DFT results

CuSe2Cl (space group P2_1/c) / r²SCAN+rVV10 / V/N: 23.3 A^3/atom
CeSrN2 (space group R-3m) / DFT-HSE06 / V/N: 16.8 A^3/atom; vs lab value: volume 17.00 Å³/atom (diffraction)
BiRbF4 (space group P2_1/m) / DFT-r2SCAN / V/N: 16.1 A^3/atom
MoW4C5 (space group C2) / DFT-r2SCAN / V/N: 10.4 A^3/atom